- AgCu5 (R32): DFT-PBEsol formation energy 0.08 eV/atom
- ordered Hf₀.₈Zr₀.₂Se₂, free-standing 2D crystal: optPBE-vdW (remark: doubtful) mean electron effective mass 0.37 m_e
- Sc4LiAg3 (P4/mmm): DFT (r2SCAN) density of states within about 0.2 eV of the Fermi level 0.783 states/eV per atom, shear modulus (Hill average) 30.34 GPa, Young's modulus (Hill average) 78.93 GPa, elastic constant C11 98.11 GPa, elastic constant C12 57.52 GPa, elastic constant C13 50.53 GPa
- SrCd5 (F-43m): PET-OMat-S (machine-learned potential) lowest optical phonon at the zone centre (negative if imaginary) 36.02 cm⁻¹
- Sr₂Cu₂CdO₂Se₂ (I4/mmm), in the Sr₂Cu₂ZnO₂Se₂ lattice: hybrid DFT (HSE06) (remark: doubtful) calculated band gap 0.75 eV
- ordered Hf₀.₂₅Zr₀.₇₅S₁.₅Se₀.₅ (R-3m): DFT (r2SCAN) hole mass (harmonic mean over directions) 0.484 m_e, shear modulus (Hill average) 29.60 GPa, Young's modulus (Hill average) 72.68 GPa, elastic constant C11 83.19 GPa, elastic constant C12 23.50 GPa
- BaAg₂P₂ (I4/mmm): PET-OMat-S (machine-learned potential) elastic constant C44 29.04 GPa, Poisson's ratio (Hill average) 0.306, longitudinal speed of sound in a polycrystal 3.946 km/s, transverse speed of sound in a polycrystal 2.087 km/s, elastic Debye temperature 248.7 K
- C₇H₇ClO₄ (P-1), under biaxial strain of +1.5% in the (010) plane: PET-OMat-S+D3(BJ) (machine-learned potential) volume 10.3 Å³/atom; vs expt.: unstrained C7H7ClO4 (P-1): volume 10.36 Å³/atom (120 K, diffraction)
- Pd₂PtSn₄ (C2/m): DFT-PBEsol formation energy -0.48 eV/atom
- La₂Cu₃ZnSn₄ (P-4m2), under biaxial strain of +1.5% in the (001) plane: PET-OMat-S (machine-learned potential) volume 22.4 Å³/atom
- ordered NaMg₀.₅Zn₀.₅F₃ (R3): hybrid DFT (HSE06) calculated smallest direct gap 7.361 eV
- C₆H₃Cl₂NO₂ (P2₁/m), external pressure of 2 GPa: r2SCAN+D4 mean electron effective mass 2.08 m_e
- YGe2 (P6/mmm), on the lattice of YSi2: DFT-PBEsol calculated band gap 0.00 eV; vs expt.: unstrained YGe2 (Cc (tetragonal), I41/amd): band gap 0 eV (a metal, no gap)
- CsSnSb (P6₃mc): DFT-PBEsol bulk modulus 23 GPa
- Y₃Co₃Sn (Cmcm): MACE-MPA-0 (machine-learned potential) lowest optical phonon at the zone centre (negative if imaginary) 51.98 cm⁻¹
- BeAs2 (C2/c): DFT (r2SCAN) volume 18.9 Å³/atom
- Ga4Te2SeS (Pm), +2% uniaxial strain along [010]: HSE06+D3 (remark: doubtful: the cells may differ in a second way, such as a distortion that only some of them made, so their differences needn't come from the stated change) calculated smallest direct gap 1.035 eV
- Mg₃LaSc₂ (P4/mmm): DFT-PBEsol lowest optical phonon at the zone centre (negative if imaginary) 76.47 cm⁻¹
- PoSe₂ (R-3m): rev-vdW-DF2 lowest optical phonon at the zone centre (negative if imaginary) 18.64 cm⁻¹
- Y₂Ir₂Co (Immm), external pressure of 15 GPa: PBEsol+DMFT largest lasting moment of a d shell in the paramagnet 0.793 μB, largest instantaneous moment of a d shell 1.587 μB, mass enhancement of the quasiparticles 1.837
- Mg2Hg2S3Te (R3m): DFT (r2SCAN) (remark: doubtful: the gap is so narrow that the bands may be crossed or inverted) calculated band gap 0.14 eV
- Hf₃AuN (Pm-3m): rVV10 Poisson's ratio (Hill average) 0.295, longitudinal speed of sound in a polycrystal 4.418 km/s, transverse speed of sound in a polycrystal 2.382 km/s, elastic Debye temperature 305.2 K
- HfPtCuIn (P4₂22): PET-OMat-S (machine-learned potential) highest zone-centre vibration of the computed cell 188.6 cm⁻¹, energy relative to the F-43m order 101.0 meV/atom
- C₄H₈N₁₀O₈ (P-1), under biaxial strain of +0.8% in the (010) plane: HSE06+D3(BJ) calculated smallest direct gap 3.802 eV